Computed values

- elpasolite Rb2NaAlF6 (Fm-3m): PBEsol+D3 formation energy -3.37 eV atom⁻¹
- cubic sodium tetraselenoantimonate, biaxial ε∥ = +1%, (001) plane: MACE-MPA-0 (machine-learned potential) cell volume per atom 27.6 Å³ per atom [expt.: unstrained Na3SbSe4 (I-43m): volume = 26.38 Å³/atom (diffraction)]
- orthorhombic Cs2TaNbO6 (Pmm2), biaxial ε∥ = -3.6%, (001) plane: r2SCAN cell volume per atom 17.6 Å³ per atom
- monoclinic Li8SrCaB4O12 (P2/m): HSE06@PBE (remark: doubtful: the step to a band edge, which was taken from another method's bands, may not hold here) computed band gap 6.25 eV
- cotunnite-type strontium dihydride, biaxial ε∥ = -1.2%, (001) plane: SevenNet-0 (machine-learned potential) E_strained − E_unstrained 0.949 meV atom⁻¹, half-trace of the in-plane stress tensor (compression negative) -0.854 GPa
- monoclinic Sc2GeSiO7 (Cm): LDA computed band gap 4.36 eV
- tetragonal RbCuAlN2 (P-4m2): PBEsol magnetization M 0.12 μ_B/atom
- NbW3C2N2 (Pmm2), +2% biaxial strain in the (001) plane, other dimensions held: PBEsol DOS near EF (about ±0.2 eV) 0.245 states/eV per atom, E_strained − E_unstrained 24.04 meV atom⁻¹, half-trace of the in-plane stress tensor (compression negative) 17.98 GPa
- ScTeCl, freestanding sheet, ε = +2% along the shortest lattice translation, zero transverse strain: PBEsol effective mass of electrons 0.86 m₀
- monoclinic Ga3AlO6 (Cm), uniaxial strain ∥ [100]: +3.6%: PBEsol (remark: doubtful) hole effective mass (harmonic mean over directions) 3.422 m₀
- MgMn4O8 (R-3m), no spin: PBEsol (remark: doubtful) DOS near EF (about ±0.4 eV) 1.231 states/eV per atom
- cubic tungstic oxide: BLYP lowest zone-center optical phonon frequency (negative if imaginary) -284.3 cm-1
- tetragonal GaAlP2 (P-4m2), ε_biax = -2.4% in the (100) plane, all other strains zero: RPBE+D3 hole effective mass (harmonic mean over directions) 0.295 m₀, E_strained − E_unstrained 16.13 meV atom⁻¹, half-trace of the in-plane stress tensor (compression negative) -5.386 GPa
- orthorhombic Er2Fe3Al9 (Cmcm): PBE a-axis length 12.67 angstrom, b-axis length 7.506 angstrom, c-axis lattice parameter 9.362 angstrom
- orthorhombic SrCd2S3 (Cmmm): PBEsol formation energy -0.84 eV atom⁻¹
- gamma-TiCu (P4/nmm): PBEsol Fermi-level density of states 0.618 states/eV per atom, average vF 3.931 10⁵ m/s, total-energy difference E − E_P-6m2 -243.3 meV atom⁻¹